## monoclinic Sn5S3Se7 (Cm)
r2SCAN+D3(BJ) results
remark: doubtful
reciprocal of the direction-averaged inverse hole effective mass: 0.783 mₑ

## tetragonal AlGaN2 (P4/mmm), biaxially strained by -0.8% in the (001) plane
GGA-PBEsol results
strain perpendicular to the (001) plane: 0.723 %

## trigonal Ge2Y2Te5 (P-3m1)
GLLB-SC results
calculated direct gap Eg,dir: 1.529 eV

## ZrPtS4 (P2/c), at 1 GPa
PBE+D3(BJ) results
a: 5.575 Å
b-axis lattice constant: 6.855 Å
c: 6.137 Å
density: 5.872 g/cm^3
average nearest-neighbor distance ⟨dNN⟩: 2.437 Å
minimum first-shell distance around S: 2.395 Å

## hexagonal LuMg2 (P63/mmc)
MACE-MPA-0 (machine-learned potential) results
elastic stiffness coefficient c44: 18.78 GPa
Poisson's ratio (Hill): 0.374

## monoclinic HfGeSi2O8 (C2)
GGA-PBE results
remark: doubtful: it includes the strain energy of another functional's geometry
formation energy per atom: -2.61 eV per atom

## WC-type TaC (P-6m2)
GGA-PBEsol results
formation energy per atom: -0.24 eV per atom
observed: TaC (cubic, Fm-3m): formation enthalpy = -142.7 kJ/mol (298 K)

## monoclinic Sn2InCu3Ag2 (Pm), +3% [001]/[010] shear strain
PET-MAD-S 1.6 (machine-learned potential) results
strain energy per atom: 1.117 meV atom⁻¹
shear stress τ: 0.644 GPa

## tetragonal Co6NbTa (P4/mmm), +1.5% uniaxial strain parallel to [001]
GGA-PBEsol results
V/N: 11.6 Å³/atom

## TiAs (Fm-3m)
PET-OMat-S (machine-learned potential) results
E − E(P63/mmc): 96.19 meV atom⁻¹

## Fe3Al (Fm-3m), at 10 GPa
DFT-LDA results
⟨vF⟩: 2.480 10⁵ m/s
largest local magnetic moment (spin contribution): 2.319 Bohr magnetons
observed: Fe3Al (D03, Fm-3m) at ambient pressure: ordered moment = 1.46 μB (for Fe, Fe1 site)

## 3R-MoS2 (R3m), under biaxial strain of +1.5% in the (0001) plane, other dimensions fixed
rev-vdW-DF2 results
strain energy per atom: 6.596 meV atom⁻¹
average of the two in-plane principal stresses (tension taken as positive): 3.941 GPa

## triclinic SiO2 (P1)
Vashishta (force field) results
V/N: 16.9 Å³/atom
observed: volume = 14.74 Å³/atom (diffraction)

## cubic Pt (Fm-3m)
r²SCAN results
DOS within ~0.2 eV of EF: 1.757 states/eV per atom
⟨vF⟩: 4.279 10⁵ m/s

## orthorhombic Al (Cmcm)
PW91 results
calculated E_gap: 0.00 eV
observed: Al (Fm-3m): band gap = 0 eV (a metal, no gap)

## HfSnSi2O8 (P2)
GGA-PBE results
average electron effective mass: 0.46 mₑ

## orthorhombic MoW5 (Cmmm)
PET-OMat-S (machine-learned potential) results
V/N: 16.1 Å³/atom

## Pb2CuTeO6 (I4/m)
r²SCAN results
average electron effective mass: 1.59 mₑ

## rhombohedral AgBS2 (R3m)
GGA-PBE results
density: 4.537 g/cm^3
average nearest-neighbor distance ⟨dNN⟩: 2.015 Å
a: 3.404 Å
c: 20.00 Å
average nearest-neighbor distance at the 4-coordinate Ag site: 2.530 Å

## tetragonal Ti3HfO8 (P-4m2)
GGA-PBEsol results
remark: without LO-TO splitting
highest Γ-point phonon frequency: 731 cm^-1

## cubic SnK4S4 (P-43m), biaxially strained by +0.75% in the (001) plane
PBE0@PBE results
calculated E_gap: 3.52 eV

## SnSi3 (Fmm2), -0.75% biaxial strain in the (010) plane
GFN1-xTB (tight binding) results
lowest zone-center optical phonon frequency (negative if imaginary): 71.22 cm^-1

## spinel Rh2CoO4, biaxially strained by +1% in the (001) plane
mBJ results
largest local magnetic moment (spin contribution): 2.748 Bohr magnetons
observed: Rh2CoO4 (Fd-3m): ordered moment = 3.11 μB (for Co, at 4 K, by neutron diffraction, on a powder)

## Mg5SeTe4 (R3m)
PBE+D3 results
formation energy per atom: -0.93 eV per atom

## CaReSbBi (I4/mmm)
MACE-MPA-0 (machine-learned potential) results
V/N: 25.0 Å³/atom

## trigonal MoWN2 (P3m1), under biaxial strain of +2% in the (0001) plane, other dimensions fixed
SevenNet-0 (machine-learned potential) results
strain energy per atom: 18.89 meV atom⁻¹
average of the two in-plane principal stresses (tension taken as positive): 13.89 GPa

## Bi2TeSe (P3m1)
optB88-vdW results
V/N: 34.2 Å³/atom

## WMoB4 (P-6m2)
PET-OMat-S (machine-learned potential) results
formation energy per atom: -0.38 eV per atom

## orthorhombic PtCo5Fe4 (Cmmm), -0.5% uniaxial strain parallel to [001]
GGA-PBEsol results
DOS within ~0.2 eV of EF: 0.965 states/eV per atom
spin polarization P close to the Fermi level: -64.07 %
largest local magnetic moment (spin contribution): 2.580 Bohr magnetons
strain energy per atom: 0.225 meV atom⁻¹
uniaxial tensile stress (negative in compression): -1.086 GPa

## wurtzite GaP
GGA-PBEsol results
V/N: 20.1 Å³/atom
observed: GaP (F-43m): volume = 20.24 Å³/atom (diffraction)

## tetragonal Hf2GdGe2 (I4/mmm)
PET-OMat-S (machine-learned potential) results
V/N: 21.8 Å³/atom

## monoclinic V2CuN2O10 (P21/c)
PBE+U results
formation energy per atom: -1.34 eV per atom